## TaMnIr2 in Pmmm, -0.75% biaxial strain in the (001) plane
PBEsol results
remark: not the ground state
unit-cell edge length a: 3.725 Å
b-axis lattice constant: 3.847 Å
unit-cell parameter c: 3.925 Å
mass per unit volume: 18.31 g/cm³
mean nearest-neighbor separation: 2.677 Å
shortest Mn–neighbor distance in the first coordination shell: 2.677 Å

## LaO$_2$TeY in I4mm, #107
HSE06 results
unit-cell edge length a: 4.012 Å
unit-cell parameter c: 12.84 Å
mass per unit volume: 6.228 g/cm³
mean nearest-neighbor separation: 2.524 Å
shortest Te–neighbor distance in the first coordination shell: 3.505 Å
distance from tellurium to the furthest atom in its first coordination sphere: 4.358 Å

## URh2Si2 in I4/mmm, +1.2% biaxial strain in the (110) plane
PBEsol results
unit-cell edge length a: 3.976 Å
unit-cell parameter c: 10.13 Å
mass per unit volume: 10.37 g/cm³
mean nearest-neighbor separation: 2.515 Å
shortest Si–neighbor distance in the first coordination shell: 2.372 Å
distance from silicon to the furthest atom in its first coordination sphere: 2.402 Å
observed: unstrained URh2Si2 (I4/mmm): a = 3.994, c = 9.993 Å (diffraction)

## Fe$_7$Pt in Cmmm, #65
PBEsol results
unit-cell edge length a: 2.852 Å
b-axis lattice constant: 4.142 Å
unit-cell parameter c: 15.90 Å
mass per unit volume: 10.36 g/cm³
mean nearest-neighbor separation: 2.408 Å
shortest Fe–neighbor distance in the first coordination shell: 2.385 Å

## Co$_3$Rh$_2$ in I4/mmm, #139, at 6 GPa
PBEsol results
unit-cell edge length a: 2.579 Å
unit-cell parameter c: 17.23 Å
mass per unit volume: 11.09 g/cm³
mean nearest-neighbor separation: 2.462 Å
shortest Rh–neighbor distance in the first coordination shell: 2.546 Å
distance from rhodium to the furthest atom in its first coordination sphere: 2.651 Å

## As$_4$Si$_3$ in P$\bar{4}$3m, #215, [111] axis strained uniaxially by -4.5%
r²SCAN results
unit-cell edge length a: 5.282 Å
mass per unit volume: 4.336 g/cm³
mean nearest-neighbor separation: 2.357 Å
shortest As–neighbor distance in the first coordination shell: 2.348 Å
distance from arsenic to the furthest atom in its first coordination sphere: 2.410 Å
⟨ε$_⊥$⟩: 0.922 %

## MnGaSn in I4/mmm, spins ferromagnetic
PBEsol results
unit-cell edge length a: 4.075 Å
unit-cell parameter c: 12.23 Å
mass per unit volume: 7.961 g/cm³
mean nearest-neighbor separation: 2.619 Å

## ZnAc2O4 in I4/mmm
HSE06 results
unit-cell edge length a: 3.960 Å
unit-cell parameter c: 13.23 Å
mass per unit volume: 9.339 g/cm³
mean nearest-neighbor separation: 2.223 Å
shortest O–neighbor distance in the first coordination shell: 1.980 Å
distance from oxygen to the furthest atom in its first coordination sphere: 2.451 Å

## Hf$_3$NTa in Pm$\bar{3}$m, #221
r²SCAN results
unit-cell edge length a: 4.431 Å
mass per unit volume: 13.94 g/cm³
mean nearest-neighbor separation: 2.399 Å

## Nb$_3$Ta$_3$W$_2$ in Imm2, #44
r²SCAN results
unit-cell edge length a: 3.251 Å
b-axis lattice constant: 4.650 Å
unit-cell parameter c: 18.44 Å
mass per unit volume: 14.17 g/cm³
mean nearest-neighbor separation: 2.794 Å
shortest Ta–neighbor distance in the first coordination shell: 2.819 Å

## Fe3GeO4 in I-42m, at 3 GPa
r²SCAN results
remark: not the ground state
unit-cell edge length a: 4.580 Å
unit-cell parameter c: 9.547 Å
mass per unit volume: 5.045 g/cm³
mean nearest-neighbor separation: 1.981 Å
shortest O–neighbor distance in the first coordination shell: 1.941 Å
distance from oxygen to the furthest atom in its first coordination sphere: 2.238 Å

## HfTe$_2$ in P6$_3$mc, #186
r²SCAN+D3(BJ) results
unit-cell edge length a: 3.970 Å
unit-cell parameter c: 13.73 Å
mass per unit volume: 7.686 g/cm³
mean nearest-neighbor separation: 2.878 Å
shortest Hf–neighbor distance in the first coordination shell: 2.876 Å
distance from hafnium to the furthest atom in its first coordination sphere: 2.881 Å

## CrPt7 in I4/mmm, +1.5% uniaxial strain along [001]
r²SCAN results
unit-cell edge length a: 3.897 Å
unit-cell parameter c: 15.96 Å
mass per unit volume: 19.43 g/cm³
mean nearest-neighbor separation: 2.747 Å
shortest Cr–neighbor distance in the first coordination shell: 2.743 Å
distance from chromium to the furthest atom in its first coordination sphere: 2.756 Å

## MoSSe$_2$TeW in P3m1, #156
rev-vdW-DF2 results
unit-cell edge length a: 3.324 Å
unit-cell parameter c: 26.32 Å
mass per unit volume: 7.878 g/cm³
mean nearest-neighbor separation: 2.563 Å

## Co2Ge in Pnma, spins ferromagnetic
PBEsol results
unit-cell edge length a: 4.950 Å
b-axis lattice constant: 3.767 Å
unit-cell parameter c: 7.131 Å
mass per unit volume: 9.515 g/cm³
mean nearest-neighbor separation: 2.342 Å
observed: Co2Ge (hexagonal, P63/mmc): density 8.91 g/cm³; Co2Ge (orthorhombic Co2Si-type, Pnma): a = 5.02, b = 3.82, c = 7.26 Å (XRD, on the paper's own axes)

## AgAlGaNaO$_4$ in I$\bar{4}$, #82, I$\bar{4}$ site ordering, fraction of unlike pairs = 100%
r²SCAN results
unit-cell edge length a: 5.025 Å
unit-cell parameter c: 8.149 Å
mass per unit volume: 4.706 g/cm³
mean nearest-neighbor separation: 1.921 Å

## CrSb$_2$ in Pnn2, #34, [100] axis strained uniaxially by -1%
PBEsol results
unit-cell edge length a: 5.887 Å
b-axis lattice constant: 6.825 Å
unit-cell parameter c: 3.263 Å
mass per unit volume: 7.486 g/cm³
mean nearest-neighbor separation: 2.647 Å
shortest Cr–neighbor distance in the first coordination shell: 2.647 Å
observed: unstrained CrSb2 (loellingite, Pnnm): density 7.24 g/cm³

## VPtGa in Cmcm, -1.5% uniaxial strain along [010]
PBEsol results
unit-cell edge length a: 4.357 Å
b-axis lattice constant: 7.423 Å
unit-cell parameter c: 5.258 Å
mass per unit volume: 12.33 g/cm³
mean nearest-neighbor separation: 2.533 Å
shortest Pt–neighbor distance in the first coordination shell: 2.485 Å

## AgGaTe$_2$ in Amm2, #38
r²SCAN results
unit-cell edge length a: 8.930 Å
b-axis lattice constant: 8.833 Å
unit-cell parameter c: 12.64 Å
mass per unit volume: 5.766 g/cm³
mean nearest-neighbor separation: 2.663 Å
shortest Ga–neighbor distance in the first coordination shell: 2.615 Å
observed: AgGaTe2 (chalcopyrite, I-42d): density 6.05 g/cm³ (X-ray)

## HfMoO5 in Amm2, at 2 GPa
r²SCAN results
unit-cell edge length a: 3.814 Å
b-axis lattice constant: 3.827 Å
unit-cell parameter c: 13.28 Å
mass per unit volume: 6.074 g/cm³
mean nearest-neighbor separation: 1.894 Å

## C$_7$H$_9$N in Fdd2, #43
HSE06+D3 results
unit-cell edge length a: 13.85 Å
b-axis lattice constant: 14.52 Å
unit-cell parameter c: 6.185 Å
mass per unit volume: 1.145 g/cm³
mean nearest-neighbor separation: 1.131 Å
shortest H–neighbor distance in the first coordination shell: 1.083 Å
observed: a = 13.782, b = 14.805, c = 6.317 Å (120 K, diffraction, on the paper's own axes)

## Ta3FeCo7Sn in R3m, at 3 GPa
PBEsol results
unit-cell edge length a: 4.728 Å
unit-cell parameter c: 22.85 Å
mass per unit volume: 12.73 g/cm³
mean nearest-neighbor separation: 2.453 Å
shortest Sn–neighbor distance in the first coordination shell: 2.753 Å
distance from tin to the furthest atom in its first coordination sphere: 2.905 Å

## MoNb$_2$TaW$_{12}$ in Fmmm, #69, at 12 GPa
r²SCAN results
unit-cell edge length a: 6.292 Å
b-axis lattice constant: 8.922 Å
unit-cell parameter c: 17.78 Å
mass per unit volume: 17.76 g/cm³
mean nearest-neighbor separation: 2.710 Å
shortest Ta–neighbor distance in the first coordination shell: 2.729 Å

## CHN5O3 in Cc, -0.8% uniaxial strain along [001]
HSE06+D3 results
unit-cell edge length a: 8.023 Å
b-axis lattice constant: 9.173 Å
unit-cell parameter c: 6.264 Å
mass per unit volume: 1.918 g/cm³
mean nearest-neighbor separation: 1.221 Å
shortest O–neighbor distance in the first coordination shell: 1.013 Å
observed: CHN5O3 (Cc): a = 7.995, b = 9.14, c = 6.227 Å (single crystal, 173 K, single-crystal X-ray diffraction, on the paper's own axes)

## Cr$_2$NbO$_8$Ti in C222, #21, at 4.5 GPa
r²SCAN results
unit-cell edge length a: 5.356 Å
b-axis lattice constant: 9.375 Å
unit-cell parameter c: 5.347 Å
mass per unit volume: 4.610 g/cm³
mean nearest-neighbor separation: 1.916 Å
shortest O–neighbor distance in the first coordination shell: 1.888 Å

## Be$_6$CdHgS$_8$ in F$\bar{4}$3m, #216
HSE06 results
unit-cell edge length a: 10.26 Å
mass per unit volume: 3.837 g/cm³
mean nearest-neighbor separation: 2.193 Å

## Al$_3$As$_3$B$_5$N$_5$ in P3m1, #156
r²SCAN+rVV10 results
unit-cell edge length a: 2.801 Å
unit-cell parameter c: 26.44 Å
mass per unit volume: 3.972 g/cm³
mean nearest-neighbor separation: 1.892 Å

## LuSe$_4$Ta in P2/c, #13, at 0.5 GPa
HSE06 results
unit-cell edge length a: 6.453 Å
b-axis lattice constant: 6.917 Å
unit-cell parameter c: 6.709 Å
mass per unit volume: 7.659 g/cm³
mean nearest-neighbor separation: 2.554 Å
shortest Ta–neighbor distance in the first coordination shell: 2.425 Å

## CuGaMg$_2$Se$_4$ in Fmm2, #42
HSE06 results
unit-cell edge length a: 8.211 Å
b-axis lattice constant: 8.213 Å
unit-cell parameter c: 11.49 Å
mass per unit volume: 4.265 g/cm³
mean nearest-neighbor separation: 2.467 Å

## Cu$_6$O$_8$Sn in Fm$\bar{3}$m, #225
r²SCAN results
unit-cell edge length a: 9.151 Å
mass per unit volume: 5.444 g/cm³
mean nearest-neighbor separation: 1.935 Å
shortest Sn–neighbor distance in the first coordination shell: 2.220 Å
distance from tin to the furthest atom in its first coordination sphere: 2.220 Å

## Co$_{12}$Mo$_2$TaW in P$\bar{6}$m2, #187, -2% (0001) biaxial strain
r²SCAN results
unit-cell edge length a: 4.973 Å
unit-cell parameter c: 8.324 Å
mass per unit volume: 11.77 g/cm³
mean nearest-neighbor separation: 2.434 Å
shortest W–neighbor distance in the first coordination shell: 2.487 Å
distance from tungsten to the furthest atom in its first coordination sphere: 2.530 Å

## Co4FePtNi12 in P-1, +1% uniaxial strain along [100]
PBEsol results
unit-cell edge length a: 4.343 Å
b-axis lattice constant: 6.541 Å
unit-cell parameter c: 7.398 Å
mass per unit volume: 10.18 g/cm³
mean nearest-neighbor separation: 2.427 Å
shortest Ni–neighbor distance in the first coordination shell: 2.409 Å